YCuTe2 [P2/m]; HSE06; calculated Eg (direct) 1.16 eV; bandgap calculated with spin–orbit coupling (SOC) 0.42 eV; vs measured: YCuTe2 (low-temperature trigonal, P-3m1): band gap 0.6 eV (ceramic)
Nd4O4Se3 [Amm2]; HSE06 (remark: 4f levels left out); calculated Eg (direct) 2.24 eV; vs measured: band gap 1.9 eV (powder, diffuse reflectance)
La3YO6 [Ia-3]; HSE06; calculated Eg (direct) 4.80 eV; density ρ 5.74 g/cm3; decomposition energy (negative if stable) 21 meV/atom
BaCuO2 [Cmcm]; r2SCAN; calculated Eg (direct) 1.01 eV